With rVV10, we obtain for monoclinic Hf$_3$S$_4$Te$_2$ in C2/m, no. 12 ((100) in-plane biaxial strain of -2%) a V/N of 26.4 Å³/atom.
Calculations on monoclinic Ga$_3$GeCN$_3$ in Pm, no. 6 (pressure: 3 GPa) with r2SCAN yield a V/N of 11.3 Å³/atom.
With rVV10, we obtain for V3S5Se in Cm a V/N of 18.0 Å³/atom.
With MACE-MPA-0 (machine-learned potential), we obtain for orthorhombic MoPt in Amm2, no. 38 a V/N of 15.5 Å³/atom.
With HSE06, we obtain for tetragonal Mg$_5$STe$_4$ in I$\bar{4}$, no. 82 a V/N of 31.2 Å³/atom.
Calculations on cubic Li$_2$AgSn in F$\bar{4}$3m, no. 216 with PBEsol yield a V/N of 17.0 Å³/atom. Experimentally, it has a volume of 17.58 Å³/atom (diffraction).
With LDA, we obtain for Ag2NiSi in P63/mmc a V/N of 14.4 Å³/atom.
With HSE06, we obtain for WRu3N4 in Cmm2 a V/N of 11.3 Å³/atom.